DFT results

TiCd in No. 129, +1% isotropic strain within the (001) plane by rev-vdW-DF2 -> near-Fermi-level density of states (DOS, window half-width ≈ 0.2 eV) 0.692 states/eV per atom, average electron speed at the Fermi level 3.246 10⁵ m/s, average in-plane normal stress (+ tensile, − compressive) 1.407 GPa
C49 HfSi2 in No. 63 by DFT (PBEsol) -> near-Fermi-level density of states (DOS, window half-width ≈ 0.2 eV) 0.239 states/eV per atom, G_VRH 102.0 GPa, Young's modulus (Voigt–Reuss–Hill average) 246.7 GPa, Poisson's ratio from the Hill-averaged bulk and shear moduli 0.210, vL (polycrystal) 5.827 km/s, transverse elastic wave velocity in the polycrystal 3.532 km/s
B2 ScAg in Pm-3m by DFT (r2SCAN) -> near-Fermi-level density of states (DOS, window half-width ≈ 0.2 eV) 0.708 states/eV per atom, average electron speed at the Fermi level 5.266 10⁵ m/s, unscreened plasma energy averaged over polarisation directions 5.389 eV, direction-averaged ρλ 9.852 10⁻¹⁶ Ω m²
hcp Sc in P63/mmc by DFT (PBEsol) -> near-Fermi-level density of states (DOS, window half-width ≈ 0.2 eV) 1.917 states/eV per atom, average electron speed at the Fermi level 2.452 10⁵ m/s, G_VRH 34.38 GPa, Young's modulus (Voigt–Reuss–Hill average) 86.01 GPa, second-order elastic constant C11 106.9 GPa, second-order elastic constant C12 39.09 GPa; vs measured: shear modulus 29.4 GPa (α, hcp, 300 K), Young's modulus 74.4 GPa (hexagonal), C11 98.1 GPa (α, close-packed hexagonal, single crystal, 300 K), C12 44.8 GPa (single crystal, 300 K)
L12 Pt3Sn in No. 221 by SCAN -> near-Fermi-level density of states (DOS, window half-width ≈ 0.2 eV) 0.289 states/eV per atom, average electron speed at the Fermi level 3.386 10⁵ m/s
Al in Fm-3m by RPBE -> near-Fermi-level density of states (DOS, window half-width ≈ 0.2 eV) 0.392 states/eV per atom, average electron speed at the Fermi level 14.92 10⁵ m/s, unscreened plasma energy averaged over polarisation directions 12.28 eV, direction-averaged ρλ 5.182 10⁻¹⁶ Ω m²; vs measured: plasma energy 15.3 eV (Drude fit to optical data), product of resistivity and mean free path 7.6 10⁻¹⁶ Ω m² (single crystal, by Fuchs' model, residual resistivity against thickness)
ZrLi in No. 221 by DFT (PBE) -> near-Fermi-level density of states (DOS, window half-width ≈ 0.2 eV) 1.038 states/eV per atom, average electron speed at the Fermi level 3.211 10⁵ m/s
rock-salt ZrN in Fm-3m, +1% uniaxial strain along [110] by DFT (PBEsol) -> near-Fermi-level density of states (DOS, window half-width ≈ 0.2 eV) 0.327 states/eV per atom, average electron speed at the Fermi level 10.26 10⁵ m/s, unscreened plasma energy averaged over polarisation directions 8.857 eV, direction-averaged ρλ 6.611 10⁻¹⁶ Ω m², elastic strain energy 1.139 meV atom⁻¹, longitudinal stress in uniaxial tension (+) or compression (−) 3.210 GPa; vs measured: ZrN (Fm-3m): plasma energy 7.66 eV (film, 295 K, Drude-Lorentz fit to published optical spectra)
LiAg in Pm-3m, on the lattice of ScAg by rSCAN -> near-Fermi-level density of states (DOS, window half-width ≈ 0.2 eV) 0.292 states/eV per atom
NiB in Cmcm, at 12 GPa by DFT (r2SCAN) -> near-Fermi-level density of states (DOS, window half-width ≈ 0.2 eV) 0.252 states/eV per atom, average electron speed at the Fermi level 5.285 10⁵ m/s
WTaC2 in Imm2 by DFT (PBEsol) -> near-Fermi-level density of states (DOS, window half-width ≈ 0.2 eV) 0.570 states/eV per atom, average electron speed at the Fermi level 3.370 10⁵ m/s, unscreened plasma energy averaged over polarisation directions 4.491 eV, direction-averaged ρλ 9.857 10⁻¹⁶ Ω m²
TiMoAl2 in No. 139 by DFT (PBE) -> near-Fermi-level density of states (DOS, window half-width ≈ 0.2 eV) 0.609 states/eV per atom, average electron speed at the Fermi level 4.468 10⁵ m/s
PdTe2 in P-3m1, at 1 GPa by DFT (PBE) -> near-Fermi-level density of states (DOS, window half-width ≈ 0.2 eV) 0.497 states/eV per atom, average electron speed at the Fermi level 6.428 10⁵ m/s
alpha-Ti in No. 194, pressurized to 3 GPa by DFT (r2SCAN) -> near-Fermi-level density of states (DOS, window half-width ≈ 0.2 eV) 0.880 states/eV per atom, unscreened plasma energy averaged over polarisation directions 3.984 eV, in-plane Drude plasma frequency 3.916 eV, Drude plasma frequency for light polarized along c 4.117 eV, direction-averaged ρλ 11.89 10⁻¹⁶ Ω m², basal-plane ρλ 12.92 10⁻¹⁶ Ω m²; vs measured: Ti (P63/mmc) at ambient pressure: plasma energy 2.52 eV (Drude fit by eye to infrared optical constants)
CaRh2Ge2 in No. 139, at the lattice parameters of CaRh2Si2 by DFT (LDA) -> near-Fermi-level density of states (DOS, window half-width ≈ 0.2 eV) 0.308 states/eV per atom
cubic Laves phase SrPd2 in No. 227 by DFT (LDA) -> near-Fermi-level density of states (DOS, window half-width ≈ 0.2 eV) 0.488 states/eV per atom
LiMgPdSn in No. 216 by DFT (r2SCAN) -> near-Fermi-level density of states (DOS, window half-width ≈ 0.2 eV) 0.254 states/eV per atom, average electron speed at the Fermi level 10.21 10⁵ m/s
cubic ReO3 in No. 221, -1.2% isotropic strain within the (001) plane by DFT (PBEsol) (remark: doubtful) -> near-Fermi-level density of states (DOS, window half-width ≈ 0.2 eV) 0.209 states/eV per atom
AlB2-type TiB2, +1% isotropic strain within the (0001) plane by WC -> near-Fermi-level density of states (DOS, window half-width ≈ 0.2 eV) 0.129 states/eV per atom
β-brass (CuZn) in No. 221, pressurized to 12 GPa by PBE+D3 (remark: doubtful) -> near-Fermi-level density of states (DOS, window half-width ≈ 0.2 eV) 0.232 states/eV per atom
HfTiB2 in No. 123 by DFT (PBEsol) -> near-Fermi-level density of states (DOS, window half-width ≈ 0.2 eV) 0.570 states/eV per atom, average electron speed at the Fermi level 6.154 10⁵ m/s, G_VRH 89.64 GPa, Young's modulus (Voigt–Reuss–Hill average) 230.3 GPa, second-order elastic constant C11 291.8 GPa, second-order elastic constant C12 185.6 GPa
MoCo2Al in No. 123, at the lattice parameters of NbCo2Al by DFT (r2SCAN) -> near-Fermi-level density of states (DOS, window half-width ≈ 0.2 eV) 0.484 states/eV per atom, average electron speed at the Fermi level 3.838 10⁵ m/s, unscreened plasma energy averaged over polarisation directions 4.524 eV, in-plane Drude plasma frequency 4.660 eV, Drude plasma frequency for light polarized along c 4.240 eV, direction-averaged ρλ 13.13 10⁻¹⁶ Ω m²
half-Heusler MgCuBi in F-43m by DFT (LDA) -> near-Fermi-level density of states (DOS, window half-width ≈ 0.2 eV) 0.179 states/eV per atom, average electron speed at the Fermi level 8.103 10⁵ m/s
sobolevskite (PdBi) in P63/mmc, on the lattice of PdTe by WC -> near-Fermi-level density of states (DOS, window half-width ≈ 0.2 eV) 0.435 states/eV per atom, average electron speed at the Fermi level 8.801 10⁵ m/s
CaZn2Sb2 in No. 164, +2% biaxial strain in (0001), no Poisson relaxation by AM05 (remark: doubtful) -> near-Fermi-level density of states (DOS, window half-width ≈ 0.2 eV) 0.051 states/eV per atom
B1 LuN by DFT (PBEsol) -> near-Fermi-level density of states (DOS, window half-width ≈ 0.2 eV) 0.045 states/eV per atom, G_VRH 153.0 GPa, Young's modulus (Voigt–Reuss–Hill average) 360.0 GPa, second-order elastic constant C11 400.6 GPa, second-order elastic constant C12 77.53 GPa, second-order elastic constant C44 147.6 GPa
rhombohedral Sb, uniaxial strain ∥ [1-100]: +1% by PBE+D3(BJ) (remark: doubtful) -> near-Fermi-level density of states (DOS, window half-width ≈ 0.2 eV) 0.090 states/eV per atom
HfAl3 in Pm-3m, on the lattice of HfIr3 by DFT (PBEsol) -> near-Fermi-level density of states (DOS, window half-width ≈ 0.2 eV) 0.391 states/eV per atom, average electron speed at the Fermi level 8.537 10⁵ m/s, unscreened plasma energy averaged over polarisation directions 7.524 eV, direction-averaged ρλ 8.333 10⁻¹⁶ Ω m²
delta-TiH2 in Fm-3m by DFT (r2SCAN) -> near-Fermi-level density of states (DOS, window half-width ≈ 0.2 eV) 0.553 states/eV per atom, average electron speed at the Fermi level 1.975 10⁵ m/s, unscreened plasma energy averaged over polarisation directions 2.958 eV, direction-averaged ρλ 10.82 10⁻¹⁶ Ω m²
hexagonal TaB2, +1.8% [1-100]/[0001] shear strain by DFT (PBEsol) -> near-Fermi-level density of states (DOS, window half-width ≈ 0.2 eV) 0.321 states/eV per atom, average electron speed at the Fermi level 8.875 10⁵ m/s, unscreened plasma energy averaged over polarisation directions 9.153 eV, direction-averaged ρλ 5.745 10⁻¹⁶ Ω m², elastic strain energy 2.138 meV atom⁻¹, shear stress 4.173 GPa
AuAg2Pd in No. 187, at the lattice parameters of AuAg2In by DFT (PBEsol) (remark: doubtful) -> near-Fermi-level density of states (DOS, window half-width ≈ 0.2 eV) 0.374 states/eV per atom, average electron speed at the Fermi level 8.849 10⁵ m/s
NbVMo in No. 107 by DFT (PBE) -> near-Fermi-level density of states (DOS, window half-width ≈ 0.2 eV) 1.036 states/eV per atom, average electron speed at the Fermi level 4.285 10⁵ m/s